Calculated properties

Task: estimate the r2SCAN meta-GGA result for Tl₆Ba (R-3, No. 148).
Answer: volume 31.9 Å³ per atom

Q: What does optB86b-vdW give for NaNbBr8 (P-1) (no spin)?
A: The volume is 33.2 Å³ per atom.

Task: estimate the r2SCAN+rVV10 result for In₅P₃S₂Br₂ (Imm2, No. 44).
Answer: volume 27.7 Å³ per atom

Task: estimate the r2SCAN meta-GGA result for YCoSi2 (Cmcm).
Answer: volume 16.1 Å³ per atom

Task: estimate the r2SCANh result for SrAlHO2 (Ima2).
Answer: volume 11.0 Å³ per atom

Task: estimate the r2SCAN meta-GGA result for HgSrO₂ (R-3m, No. 166).
Answer: volume 20.2 Å³ per atom
When HgSrO2 (P3221) is measured, the volume is 20.14 Å³/atom (diffraction).

Q: What does DFT (PBE) give for TaSi₂ (I4/mmm, No. 139)?
A: The volume is 14.8 Å³ per atom.
In the lab, TaSi2 (P6422) shows a volume of 14.47 Å³/atom (diffraction).

Task: estimate the r2SCAN meta-GGA result for RbTaO2(OH)2 (Ama2).
Answer: volume 13.6 Å³ per atom

Task: estimate the r2SCAN meta-GGA result for Li₆SiSb (P4/mmm, No. 123).
Answer: volume 16.0 Å³ per atom

Q: What does r2SCAN meta-GGA give for K4P2S6 (C2/m)?
A: The volume is 29.4 Å³ per atom.

Task: estimate the DFT-LDA result for HgMo₂Ti₂ (I4/mmm, No. 139).
Answer: volume 16.0 Å³ per atom

Q: What does r2SCAN meta-GGA give for HgLi₂I₄ (Pm, No. 6)?
A: The volume is 37.4 Å³ per atom.

Q: What does r2SCAN meta-GGA give for RuMo₆As (Pm-3, No. 200)?
A: The volume is 15.1 Å³ per atom.

Q: What does r2SCAN meta-GGA give for Al₃Os₂Fe₄Ta₃ (I4/mmm, No. 139)?
A: The volume is 13.4 Å³ per atom.

Q: What does r2SCAN meta-GGA give for AuRb (Fm-3m, No. 225)?
A: The volume is 42.1 Å³ per atom.
Experimentally, AuRb (Pm-3m) has a volume of 34.41 Å³/atom (293 K, diffraction).

Task: estimate the r2SCAN meta-GGA result for Ti₂BiKO₆ (R3, No. 146).
Answer: volume 12.4 Å³ per atom